Computed values

compound & symmetry & case & method & remark & result & experiment \\
\hline
Cs$_2$GeSnSrTe$_4$ & Cm, monoclinic & on the lattice of Cs2SrSnGeSe4 & mBJ & - & electron effective mass 0.38 mₑ & - \\
rock-salt cadmium(II) telluride & - & -1.5% equibiaxial strain in (111) & LAK & - & volume per atom 30 Å^3/atom & unstrained CdTe (F-43m): volume 34.01 Å³/atom (diffraction) \\
Cu7Si2 & P-3m1 & - & LDA & - & reflectance (589 nm) 48.13 %; optical constant n at 589 nm 2.498; absorption index k at 589 nm 2.651; optical constant n at 193 nm 1.582; absorption index k at 193 nm 2.049 & - \\
MoRh$_6$Sn & No. 123 & - & SevenNet-0 (machine-learned potential) & - & Voigt–Reuss–Hill shear modulus 59.37 GPa; E$_{Hill}$ 164.4 GPa; C$_{11}$ 291.3 GPa; C$_{12}$ 219.2 GPa; C$_{13}$ 206.6 GPa; C$_{33}$ 292.9 GPa & - \\
CuSiPS & No. 160 & in the unit cell of CuSiAsS & PBE0 & - & energy at which optical absorption first reaches 10 per micrometre 2.686 eV; reflectance (589 nm) 26.81 %; optical constant n at 589 nm 3.146; absorption index k at 589 nm 0.070; optical constant n at 193 nm 2.609; absorption index k at 193 nm 2.199 & - \\
Sr$_2$RuS$_4$ & No. 139 & - & revTPSS & - & volume per atom 23 Å^3/atom & - \\
AgCu$_2$O$_4$ & No. 74 & -1.5% equibiaxial strain in (010) & WC & - & near-Fermi-level density of states (DOS, window half-width ≈ 0.4 eV) 0.462 states/eV per atom & - \\
MoWN$_4$ & No. 187 & +3% equibiaxial strain in (11$\bar{2}$0) & HSE06 & - & unit-cell parameter a 2.947 Å; length of lattice vector c 15.91 Å; density 9.547 g/cm3; average nearest-neighbor distance ⟨d$_{NN}$⟩ 1.652 Å; shortest W–neighbor distance in the first coordination shell 2.096 Å; maximum first-shell W–neighbour separation r$_{max}$ 2.142 Å & - \\
Cu$_3$Pd$_3$In$_2$SnSb & No. 6 & - & r²SCAN & - & near-Fermi-level density of states (DOS, window half-width ≈ 0.2 eV) 0.272 states/eV per atom & - \\
SrZrTeO6 & P312 & - & N12 & - & compression modulus 92 GPa & - \\
Ta4TiCrFe2 & P4/mmm & - & r2SCAN+SOC & - & magnetic moment 0.1 μB/atom & - \\
SnHg$_3$Se$_4$ & No. 121 & +1% axial strain in the [100] direction & r²SCAN & - & computed E$_g$^dir 1.175 eV & - \\
monoclinic Pb3STeSe & C2/m, No. 12 & biaxially strained by +2.4% in the (100) plane & r2SCAN+rVV10 & - & volume per atom 30 Å^3/atom & - \\
SrCu$_2$S$_2$ & No. 139 & - & r²SCAN & - & heat of formation -1.1 eV per atom & - \\
Zn$_2$In$_2$GaGe & No. 2 & P$\bar{1}$ atomic arrangement with 67% mixed pairs & HSE06 & doubtful: it includes the strain energy of another functional's geometry & heat of formation 0.1 eV per atom & - \\
K$_3$In$_2$Br$_5$ & No. 139 & - & Hartree-Fock & - & computed band gap 7.4 eV & - \\
Ag7AuCd2Sb & Cm & on the lattice of Ag7AuGa2Sb & rMS-RPBEl & - & near-Fermi-level density of states (DOS, window half-width ≈ 0.4 eV) 0.260 states/eV per atom & - \\
VCrFe$_4$Pt$_{18}$ & No. 139 & -0.8% equibiaxial strain in (001) & r²SCAN & not the ground state & volume per atom 15 Å^3/atom & - \\
C2H4O2SSe & Pc & - & HSE06+D3 & - & computed band gap 4.4 eV & - \\
Sr$_3$LaSe$_4$ & No. 65 & - & WC & doubtful: it includes the strain energy of another functional's geometry & heat of formation -2.2 eV per atom & - \\
Ni$_5$Au$_3$ & No. 65 & - & r²SCAN & - & density 13.90 g/cm3; average nearest-neighbor distance ⟨d$_{NN}$⟩ 2.593 Å; unit-cell parameter a 7.311 Å; unit cell dimension b 7.669 Å; length of lattice vector c 3.770 Å; avg. NN distance at the Au site (12 neighbors) 2.665 Å & - \\
ScSnBr$_5$ & No. 71 & - & WC & - & electron effective mass 0.61 mₑ & - \\
lithium hexafluoroplumbate(IV) & No. 162 & - & PBEsol & - & volume per atom 11 Å^3/atom & - \\
Ga$_2$AlB$_2$As$_5$ & No. 1 & - & MACE-MPA-0 (machine-learned potential) & - & compression modulus 72 GPa & - \\